First-principles data

SnGe₃Si₂N₈ in No. 6, (001) plane strained biaxially by +1% by PBE+D3(BJ) -> computed Eg^dir 2.212 eV
KInSe₂ in No. 122, (001) plane strained biaxially by -2% by r2SCAN+D4 -> computed Eg^dir 1.968 eV [observed: KInSe2 (C2/c): band gap = 2.71 eV (film, UV/visible spectroscopy)]